Calculated properties

* NiPdSi2 (space group Pmn21): GGA-PBE formation enthalpy -0.48 eV atom⁻¹
* MnFe2CoNi12 (space group R-3m): optB88-vdW (remark: doubtful: it includes the strain energy of another functional's geometry) formation enthalpy -0.04 eV atom⁻¹
* Ag2PdSn (space group F-43m): MACE-MPA-0 (machine-learned potential) formation enthalpy -0.18 eV atom⁻¹
* SnReS3Se (space group P3m1, trigonal): GGA-PBE (remark: doubtful: it includes the strain energy of another functional's geometry) formation enthalpy -0.12 eV atom⁻¹
* Si4GeC3 (space group P-43m, cubic): WC (remark: doubtful: it includes the strain energy of another functional's geometry) formation enthalpy 0.20 eV atom⁻¹
* Ga4Sn3Si (space group I-42m, tetragonal): GGA-PBEsol formation enthalpy 0.08 eV atom⁻¹
* Hg2SSe (space group P3m1, trigonal): PW91 (remark: doubtful: it includes the strain energy of another functional's geometry) formation enthalpy -0.17 eV atom⁻¹
* BiCu3S3 (space group R-3, rhombohedral): GGA-PBEsol formation enthalpy -0.22 eV atom⁻¹; vs measured: BiCu3S3 (P212121): formation enthalpy -209.9 kJ/mol, or -0.3108 eV/atom (powder, 298 K, EMF with solid electrolyte)
* Hf3C2 (space group P63/mmc): GGA-PBEsol formation enthalpy -0.77 eV atom⁻¹
* ScGa2AlO6 (space group R3, rhombohedral): MACE-MPA-0+D3(BJ) (machine-learned potential) formation enthalpy -2.76 eV atom⁻¹
* Ge6SiO8 (space group P6_3mc, hexagonal): GGA-PBEsol formation enthalpy -1.54 eV atom⁻¹
* InGa2AlO6 (space group R3): r²SCAN (remark: doubtful: it includes the strain energy of another functional's geometry) formation enthalpy -2.27 eV atom⁻¹
* Cs2YAsSe (space group P-6m2): SCAN (remark: doubtful: it includes the strain energy of another functional's geometry) formation enthalpy -0.83 eV atom⁻¹
* BN (space group Fmm2, orthorhombic): rVV10 formation enthalpy -1.33 eV atom⁻¹; vs measured: BN (phase not stated): formation enthalpy -254.4 kJ/mol (298 K)
* Pb3GeSe4 (space group P4/mmm): PET-OMAD-S (machine-learned potential) formation enthalpy -0.42 eV atom⁻¹
* In3Ga3WO12 (space group R3, rhombohedral): GGA-PBE formation enthalpy -1.68 eV atom⁻¹
* K6AuCuO2 (space group P-6m2): MACE-MPA-0 (machine-learned potential) formation enthalpy -0.60 eV atom⁻¹
* Ta3NbN4 (space group Pmm2): SCAN (remark: doubtful: it includes the strain energy of another functional's geometry) formation enthalpy -1.28 eV atom⁻¹
* Cs2AgInBr3Cl3 (space group Cmmm, orthorhombic): GGA-PBE (remark: doubtful: it includes the strain energy of another functional's geometry) formation enthalpy -1.27 eV atom⁻¹
* Au2BiSn (space group P-6m2, hexagonal): PET-OMAD-S (machine-learned potential) formation enthalpy -0.12 eV atom⁻¹
* MnCo2TiO6 (space group R3, rhombohedral): GGA-PBE (remark: doubtful: it includes the strain energy of another functional's geometry) formation enthalpy -1.71 eV atom⁻¹
* LiPd7 (space group Fm-3m, cubic): GGA-PBEsol formation enthalpy -0.15 eV atom⁻¹
* AlCoTeSe (space group P3m1, trigonal): LDA formation enthalpy -0.21 eV atom⁻¹
* Ge2ZrSiO6 (space group Pmm2): r²SCAN formation enthalpy -2.20 eV atom⁻¹